| Compound | Space group | Case | Theory | Remark | Result | experiment |
|---|---|---|---|---|---|---|
| tetragonal Re1 Rh1 | P4/mmm | uniaxially strained by +2% along [110] | GGA-PBE | - | DOS within ~0.2 eV of EF 0.977 states/eV per atom; mean magnitude of the group velocity on the Fermi surface 4.909 10⁵ m/s; strain energy Es 6.019 meV/atom; σ (uniaxial, tension positive) 6.551 GPa | - |
| tetragonal ordered Ga0.5In0.5N | P4/mmm | - | PW91 | doubtful: the average over energy may be far from the value at the Fermi level itself, and can even change the other way | DOS within ~0.2 eV of EF 0.123 states/eV per atom | - |
| WMoCo6 | P-6m2 | - | RPBE | - | DOS within ~0.2 eV of EF 0.750 states/eV per atom; spin polarisation near the Fermi level -5.81 %; highest spin moment of any atom 0.309 μ_B | - |
| hexagonal In1 Mn1 O3 | P63/mmc | - | TPSS | not the ground state | DOS within ~0.2 eV of EF 0.166 states/eV per atom; spin polarisation near the Fermi level 19.70 %; highest spin moment of any atom 3.537 μ_B | In1 Mn1 O3 (hexagonal manganite, P63cm): ordered moment = 3.25 μB (for Mn, 1.5 K, neutron powder diffraction) |